1. TiB (Pnma, No. 62): PBEsol average volume per atom 10 Å^3/atom [lab value: volume 10.67 Å³/atom (diffraction)]
2. YZrAl (P4/nmm, No. 129): r2SCAN ρph(300 K) in the ab plane 71.99 μΩ cm, phonon-limited resistivity along the c axis at 300 K 86.92 μΩ cm, λep 0.508, mean free path of electrons at 300 K 2.884 nm
3. Cs₂RbAsF₆ (Fm3̄m, No. 225): WC minimum optical phonon frequency ω_min at the Γ point (imaginary modes negative) -65.09 cm⁻¹
4. Cu₃AsSe₄ (P4̄3m, No. 215): HSEsol νH 0.335, longitudinal sound velocity vl (polycrystalline) 4.366 km/s, transverse elastic wave velocity in the polycrystal 2.177 km/s, Debye temperature from elastic wave velocities 264.5 K [lab value: Cu3AsSe4 (I-42m): longitudinal speed of sound 3.5 km/s (298 K, ultrasound), transverse speed of sound 2.1 km/s (298 K, ultrasound); Cu3AsSe4 (sphalerite, F-43m): Debye temperature 169 K]